Simulation summary

1. Nb2Br5Cl3 (Cc), no spin: r2SCAN+D4 cell volume per atom 27.5 Å^3/atom
2. Cs2CoBr4 (Pnma): DFT-r2SCAN cell volume per atom 38.4 Å^3/atom
3. K2NiF4-type potassium tetrafluorozincate: r2SCAN0 cell volume per atom 15.0 Å^3/atom; vs expt.: volume 15.42 Å³/atom (diffraction)
4. Gd<sub>6</sub>CoTe<sub>2</sub> (#189): DFT-PBE cell volume per atom 27.4 Å^3/atom
5. beryllium fluoride (BeF<sub>2</sub>) (#152): DFT-PBE cell volume per atom 15.1 Å^3/atom; vs expt.: BeF2 (P6222): volume 12.43 Å³/atom (diffraction)
6. AgCd<sub>2</sub>InSe<sub>4</sub> (#7): r2SCAN+rVV10 cell volume per atom 28.0 Å^3/atom
7. ErAuSb (F-43m): r2SCAN+rVV10 cell volume per atom 25.0 Å^3/atom
8. rock-salt thallium bromide (#225): DFT-r2SCAN cell volume per atom 37.3 Å^3/atom; vs expt.: TlBr (Pm-3m): volume 31.52 Å³/atom (diffraction)
9. FeCo<sub>2</sub>P (#82): DFT-PBE cell volume per atom 10.9 Å^3/atom
10. KVO3 (Ima2): r2SCAN+rVV10 cell volume per atom 15.7 Å^3/atom; vs expt.: KVO3 (Pbcm): volume 15.87 Å³/atom (diffraction)
11. Sr2RhH5 (P4/nmm): r2SCAN+rVV10 cell volume per atom 13.6 Å^3/atom
12. La<sub>2</sub>MgMnO<sub>6</sub> (#14): DFT-r2SCAN cell volume per atom 11.7 Å^3/atom